trigonal BaRu2O6 [P-31m, #162] by DFT (r2SCAN) (remark: without LO-TO splitting) => top zone-centre optical mode 651 1/cm
TlNbOBr4 [C2] by r2SCAN+rVV10 (remark: without LO-TO splitting) => top zone-centre optical mode 694 1/cm
rhombohedral CrGeTe3 [R-3, #148] by r2SCAN+rVV10 (remark: without LO-TO splitting) => top zone-centre optical mode 294 1/cm; vs experimental value: highest zone-centre phonon = 297.7 cm⁻¹ (single crystal, high-resolution Raman)
tetragonal GaTiVO6 [P42nm, #102] by DFT (r2SCAN) (remark: has imaginary modes; without LO-TO splitting) => top zone-centre optical mode 826 1/cm
RbPdF3 [Pm-3m] by DFT (r2SCAN) (remark: without LO-TO splitting) => top zone-centre optical mode 431 1/cm
monoclinic ZnInGeAs3 [Cm, #8] by r2SCAN+rVV10 (remark: without LO-TO splitting) => top zone-centre optical mode 276 1/cm
monoclinic In2TeSe2 [C2/m, #12] by r2SCAN+rVV10 (remark: without LO-TO splitting) => top zone-centre optical mode 226 1/cm
K3AsSe3 [P213] by r2SCAN+rVV10 (remark: without LO-TO splitting) => top zone-centre optical mode 250 1/cm
cubic K4PbNp3O12 [Im-3m, #229] by DFT (r2SCAN) (remark: has imaginary modes; without LO-TO splitting) => top zone-centre optical mode 745 1/cm
orthorhombic FeSb2 [Pnnm, #58] by DFT (r2SCAN) (remark: without LO-TO splitting) => top zone-centre optical mode 268 1/cm; vs experimental value: highest zone-centre phonon = 269 cm⁻¹ (orthorhombic Pnnm, single crystal, 295 K, polarized infrared reflectance)
rhombohedral Bi2SnSe4 [R-3m, #166] by r2SCAN+rVV10 (remark: without LO-TO splitting) => top zone-centre optical mode 179 1/cm
orthorhombic BaSrPdF6 [Aea2, #41] by DFT (r2SCAN) (remark: without LO-TO splitting) => top zone-centre optical mode 528 1/cm
double perovskite LiSm2IrO6 by DFT (r2SCAN) (remark: without LO-TO splitting) => top zone-centre optical mode 687 1/cm
wurtzite GeSi by DFT (r2SCAN) (remark: without LO-TO splitting) => top zone-centre optical mode 412 1/cm; vs experimental value: Si0.5Ge0.5 (diamond-type random alloy, Fd-3m): highest zone-centre phonon = 490 cm⁻¹ (film, 300 K, Raman scattering)
monoclinic TcO3F [P21/c, #14] by r2SCAN+rVV10 (remark: without LO-TO splitting) => top zone-centre optical mode 1019 1/cm
rutile MoO2 by r2SCAN+U (remark: without LO-TO splitting) => top zone-centre optical mode 576 1/cm; vs experimental value: MoO2 (monoclinic, P21/c): highest zone-centre phonon = 740 cm⁻¹ (film, Raman spectroscopy)